First-principles data

We ran PBEsol+SOC on TiRhSn (P63/mmc) and found that its mean atomic volume is 16.4 Å³ per atom.

When Ga3AlAs3Sb (Amm2) is calculated with PBEsol, the mean atomic volume is 24.1 Å³ per atom.

We ran HSE06 on Re4S4Te3Se (R3m, No. 160) and found that its mean atomic volume is 20.7 Å³ per atom.

When SrPbS2 (P4/mmm, No. 123) is calculated with PBEsol, the mean atomic volume is 26.1 Å³ per atom.

When K3O4Cl (I4/mmm, No. 139) is calculated with SevenNet-0 (machine-learned potential), the mean atomic volume is 21.8 Å³ per atom.

When Nb3CoAl3Si2 (P-62m, No. 189) is calculated with HSE12, the mean atomic volume is 14.4 Å³ per atom.

When Y2IrGa3 (Cm, No. 8) is calculated with PET-OMAD-S (machine-learned potential), the mean atomic volume is 19.2 Å³ per atom.

When Ba2ScLiO4 (P4/mmm, No. 123) is calculated with SCAN+rVV10, the mean atomic volume is 16.9 Å³ per atom.

We ran rigid-ion Morse (force field) on SnGe3O8 (R-3, No. 148) and found that its mean atomic volume is 9.5 Å³ per atom.

We ran r2SCAN on WN (Cm, No. 8) and found that its mean atomic volume is 10.9 Å³ per atom. Experimentally, WN (P-6m2) has a volume of 10.23 Å³/atom (diffraction).

When SrMg2H6 (P-31m) (-2.25% biaxial strain in the (11-20) plane) is calculated with LDA, the mean atomic volume is 12.0 Å³ per atom.

When NiCu3 (I4/mmm, No. 139) is calculated with EAM (force field), the mean atomic volume is 11.8 Å³ per atom.

When BaCa2Ta2O8 (R3m, No. 160) is calculated with MS-B86bl, the mean atomic volume is 16.3 Å³ per atom.

We ran PBEsol on Ga7P5As2 (R3m, No. 160) and found that its mean atomic volume is 20.8 Å³ per atom.

When CaMgRh2Ge2 (P-3m1, No. 164) is calculated with PBEsol, the mean atomic volume is 17.8 Å³ per atom.

We ran PBEsol on BaCu2InS4 (I-42m, No. 121) and found that its mean atomic volume is 21.4 Å³ per atom.